[HSE06+D3] rhombohedral BF3 in R-3c: V/N = 14.6 Å³ per atom [measured: BF3 (P-1): volume 14.54 Å³/atom (diffraction)]
[DFT-r2SCAN] orthorhombic MnNiSn in Cmcm, (001) slab: work function φ = 3.85 eV
[r2SCAN+rVV10] monoclinic BiScSe3 in P21/m: net magnetization = 0.00 μ_B/atom
[DFT-HSE06] orthorhombic SrPbNdCoTi2O9 in Ima2 (remark: 4f levels left out): calculated band gap Eg = 2.47 eV